MACE-MPA-0 (machine-learned potential) gives CuCNO (R3m) (remark: without LO-TO splitting) a highest-frequency Γ mode without LO–TO splitting of 2317 cm^-1.
r2SCAN predicts that AlScIn2O6 (P4/mmm) (at the lattice parameters of La2ScAlO6) has an average DOS within approximately ±0.2 eV of the Fermi level of 0.289 states/eV per atom.
PET-OMAD-S (machine-learned potential) gives SnNa2MgSe4 (C2/m) a minimum optical phonon frequency ω_min at the Γ point (imaginary modes negative) of 71.61 cm^-1.
HSE06@PBE gives a sheet of BN a calculated direct band gap of 6.134 eV.
LDA gives ordered Mg0.5Zn0.5Se (R-3m) a formation energy per atom of -0.9 eV/atom.
r2SCAN gives Ag4CuInSn2 (Pm) (-2% biaxial strain in the (010) plane) an average DOS within approximately ±0.2 eV of the Fermi level of 0.290 states/eV per atom and an avg. in-plane stress (+ = tension) of -1.719 GPa.
PBE predicts that In3Sc2Y3N8 (Pm) (uniaxially strained by +3% along [010], zero transverse strain) has an average nearest-neighbor distance of 2.192 Å, a distance from scandium to the closest atom in its first coordination shell of 2.100 Å and a longest Sc bond length in the first coordination shell of 2.231 Å.
LDA gives SnPbCs2I6 (Pmc21) (+1.5% equibiaxial strain in (001)) a strain-induced change in total energy of 1.279 meV per atom and an avg. in-plane stress (+ = tension) of 0.338 GPa.
PW91 gives fcc Pt an average DOS within approximately ±0.2 eV of the Fermi level of 1.762 states/eV per atom and a ⟨v_F⟩ of 4.368 10⁵ m/s.
LDA gives SnHfS4 (P-3m1) ((0001) biaxial strain, ε_∥ = +2.4%, ε_⊥ = 0) a strain-induced change in total energy of 12.22 meV per atom and an avg. in-plane stress (+ = tension) of 3.853 GPa.
LDA predicts that a two-dimensional structure of MoReW2O8 (under an in-plane biaxial strain of +0.75%) has an average DOS within approximately ±0.2 eV of the Fermi level of 0.297 states/eV per atom.
r2SCAN gives HgZnS2 (P63mc) a unit-cell parameter a of 3.973 Å, a lattice constant c of 13.22 Å, a ρ of 6.064 g cm⁻³ and an average nearest-neighbor distance of 2.387 Å.
PBEsol gives TiAl2BaO6 (P4/mmm) (pressurized to 1.5 GPa) a calculated E_g of 0.4 eV.
revPBE gives ordered Si0.5Ge0.5O2 (I41md) a calculated direct band gap of 2.888 eV.
PBE+D3(BJ) predicts that MoNbS2Se2 (P-6m2) has a formation energy per atom of -0.9 eV/atom.
PBE gives InC (Fm-3m) (at the lattice parameters of InN) an average DOS within approximately ±0.2 eV of the Fermi level of 0.484 states/eV per atom and a ⟨v_F⟩ of 8.176 10⁵ m/s.
TPSS predicts that hcp Ni (P63/mmc) has a total magnetic moment per atom of 0.6 Bohr magnetons per atom. Experimentally, Ni (fcc, Fm-3m) has a saturation moment per atom of 0.61 μB.
MACE-MPA-0 (machine-learned potential) gives MgZn4S4Se (R3m) a modulus of rigidity (Hill average) of 27.55 GPa, a Young's modulus E in the Hill approximation of 72.21 GPa, an elastic tensor component C11 of 103.5 GPa, an elastic tensor component C12 of 49.33 GPa, an elastic tensor component C13 of 36.77 GPa and an elastic tensor component C33 of 119.6 GPa.
MACE-MPA-0 (machine-learned potential) gives TaTiSi4 (Amm2) (+0.75% equibiaxial strain in (001)) a strain-induced change in total energy of 1.943 meV per atom and an avg. in-plane stress (+ = tension) of 2.847 GPa.
LDA predicts that GeSb2Se2Te2 (Imm2) has a mean atomic volume of 28 Å^3/atom.
PBE gives CuCs2AsI6 (Fm-3m) a formation energy per atom of -0.8 eV/atom.
PBEsol gives WC-type MoC an average DOS within approximately ±0.2 eV of the Fermi level of 0.207 states/eV per atom and a ⟨v_F⟩ of 5.790 10⁵ m/s.
PBE gives CoPt (Pm-3m) a total magnetic moment per atom of 1.2 Bohr magnetons per atom. Experimentally, CoPt (P4/mmm) has a saturation moment per atom of 1.2 μB (magnetization).
rev-vdW-DF2 gives ordered Hf0.75Zr0.25Se2 (C2/m) (ordered, space group P-3m1) (remark: doubtful: it includes the strain energy of another functional's geometry) an energy per atom referenced to the C2/m atomic arrangement of 0.082 meV per atom.